DFT results

compound; space group; case; method; remark; result; experiment
red lead (Pb3O4); -; on the r2SCAN structure; r²SCAN with independent particles and HSE06's gap, where absorption reaches 1 per μm; by direct transitions alone, 0.09 eV above the indirect gap; calculated optical band gap 2.18 eV; band gap = 2.14 eV (red lead)
NaNO2; Imm2; -; r²SCAN0; -; atomic volume 12.8 Å3/atom; volume = 13.92 Å³/atom (diffraction)
Ba3InS4Cl; I4/mcm; -; LAK; -; atomic volume 29.3 Å3/atom; volume = 27.93 Å³/atom (296 K, diffraction)
KB6; Pm-3m; -; HSEsol; -; calculated band gap Eg 0.00 eV; -
CsNO3-II; -; -; HSE06; -; ΔHf -0.99 eV atom⁻¹; formation enthalpy = -118.11 kcal/mol (298 K)
K3SmAs2S8; C2/c; -; rVV10; -; atomic volume 27.4 Å3/atom; volume = 27.49 Å³/atom (220 K, diffraction)
LiCa3OsO6; R-3c; -; rVV10; in its own antiferromagnetic order; total magnetic moment per atom 0.00 μB per atom; -
EuMnO3; Pnma; -; r²SCAN+D4; -; total magnetic moment per atom 0.57 μB per atom; -
CeRhAs; Pnma; -; PBEsol, Reuss's bound, as under hydrostatic pressure; -; incompressibility 70 GPa; bulk modulus = 70 GPa (250 K, synchrotron powder XRD in a diamond anvil cell to 2.5 GPa)
Pb3Bi(PO4)3; Cc; on the r2SCAN structure; G₀W₀@r²SCAN, plus r²SCAN's shift by spin-orbit coupling; -; calculated direct gap Eg^dir 5.21 eV; -
LiH; Fm-3m; on the r2SCAN structure; G₀W₀@HSE06; -; calculated band gap Eg 5.57 eV; -
fergusonite LaNbO4; -; -; PBE+D3; -; "unit-cell parameter a 7.402 Å; length of lattice vector b 11.550 Å; c 5.245 Å; β 131.71 deg"; a = 5.558, b = 11.529, c = 5.201 Å (monoclinic fergusonite, 300 K, I2/a setting, powder XRD, on the paper's own axes)
HoB2; P6/mmm; -; HSEsol; -; ΔHf -0.69 eV atom⁻¹; -
Cr2(SO4)3; R-3; -; revPBE+D3; "D3 may have made this false; in its own antiferromagnetic order"; total magnetic moment per atom 0.00 μB per atom; -
perovskite KMgF3; Pm-3m; -; r²SCAN0; -; highest zone-center phonon frequency with LO-TO splitting 579 cm⁻¹; -
BaMn2As2; I4/mmm; -; revPBE+D3; -; "unit-cell parameter a 4.026 Å; c 13.064 Å"; a = 4.163, c = 13.448 Å (ThCr2Si2-type tetragonal, powder X-ray diffraction)
sillenite Bi12SiO20; -; -; rev-vdW-DF2; -; atomic volume 15.8 Å3/atom; volume = 15.63 Å³/atom (diffraction)
vacancy-ordered double perovskite Cs2TeI6; -; -; r²SCAN+D4; -; ΔHf -0.94 eV atom⁻¹; -
γ-TiAl; P4/mmm; -; BLYP; -; spin magnetic moment of Ti 0.00 μ_B; -
diaspore (AlO(OH)); Pnma; -; LDA; -; "isotropic modulus of rigidity 130 GPa; E_iso 314 GPa; ν_iso 0.207; C11 382 GPa; C12 99.8 GPa; C13 98.2 GPa"; shear modulus = 117.2 GPa (by Brillouin spectroscopy, on a single crystal)
Cs2ZnGe3Te8; P212121; -; vdW-DF-cx; -; atomic volume 35.0 Å3/atom; volume = 35.86 Å³/atom (293 K, diffraction)
Ba2ZnWO6; Fm-3m; -; r2SCAN; -; static dielectric constant 32.0; static permittivity = 28.1 (ceramic, at 8 GHz, sintered at 1340 C)
matlockite-type BiOBr; -; -; HSE06, corrected for spin-orbit coupling; -; calculated band gap Eg 2.91 eV; band gap = 2.75 eV (indirect)
Pb2V2O5(SeO3)2; P-1; -; PBEsol; -; atomic volume 13.9 Å3/atom; volume = 14.04 Å³/atom (293 K, diffraction)
Cu3CdTi4O12; Im-3; -; PBE0; -; spin magnetic moment of Cu 0.74 μ_B; -
cubic Laves phase YbAl2; -; -; HSE06+D3; -; ΔHf -0.42 eV atom⁻¹; -
Y3Ga5O12 garnet; -; -; r²SCAN0; -; "C33 310 GPa; C44 101 GPa; C66 101 GPa"; C44 = 95.5 GPa (garnet, single crystal, 300 K)
Be; P63/mmc; -; r2SCAN; the same as without the splitting, since it has no polar mode; highest zone-center phonon frequency with LO-TO splitting 710 cm⁻¹; -
BaHo2CuO5; Pnma; -; r2SCAN; -; "unit-cell parameter a 12.100 Å; length of lattice vector b 5.634 Å; c 7.106 Å"; a = 12.182, b = 5.663, c = 7.134 Å (diffraction, on the paper's own axes)
orthorhombic BaZn2As2; -; -; MS2; -; calculated band gap Eg 0.27 eV; BaZn2As2 (tetragonal ThCr2Si2-type (beta), I4/mmm): band gap = 0.23 eV (ceramic, four-probe dc conductivity)
CsLu7S11; Cmce; -; HSE06+D3; -; ΔHf -2.29 eV atom⁻¹; -
Li2In2GeSe6; Cc; -; HSE06; -; atomic volume 26.7 Å3/atom; volume = 25.68 Å³/atom (296 K, diffraction)